Crystal	Symmetry	Functional	Remark	Computed band gap [eV]	experimental value
tetragonal DyCuOTe	P4/nmm	r²SCAN	4f levels left out	1.63	-
tetragonal LaBiO<sub>2</sub>Te	I4mm	HSE	-	1.43	-
trigonal BaCd<sub>2</sub>P<sub>2</sub>	P-3m1	an optimally tuned hybrid with spin-orbit coupling	-	1.41	band gap = 1.46 eV (powder, photoluminescence)
orthorhombic BaCdOS	Pnma	r²SCAN	-	2.40	-
rhombohedral KAgBi<sub>2</sub>S<sub>4</sub>	R-3m	HSE	-	1.51	-
rhombohedral CsGeI<sub>3</sub>	-	evGW0	-	1.38	band gap = 1.6 eV
orthorhombic Ge<sub>7</sub>SiAs<sub>8</sub>Se<sub>8</sub>	Fdd2	HSE	-	2.30	-
tetragonal BaSr<sub>3</sub>Ti<sub>4</sub>O<sub>12</sub>	P4/mmm	HSE	-	3.29	Ba0.25Sr0.75TiO3 (alloy, Pm-3m): band gap = 3.4 eV (film, UV-vis spectrophotometry)
orthorhombic K<sub>3</sub>NbSe<sub>4</sub>	Pnma	HSE	-	2.66	-
MgSnP2	I-42d	G0W0 with spin-orbit coupling	-	2.29	-
tI-Na<sub>2</sub>ZnSn<sub>5</sub>	-	HSE	-	0.26	-
Li3TiO3F	Pmn21	HSE	-	6.39	-
hexagonal Y<sub>2</sub>O<sub>2</sub>S	-	HSE	-	4.20	band gap = 4.6 eV
trigonal BaPdBr<sub>6</sub>	P312	rev-vdW-DF2	-	0.95	-
rhombohedral ScCl<sub>3</sub>	R-3	HSE	-	5.23	-
Cd3(BO3)As	R3c	HSE	-	1.63	-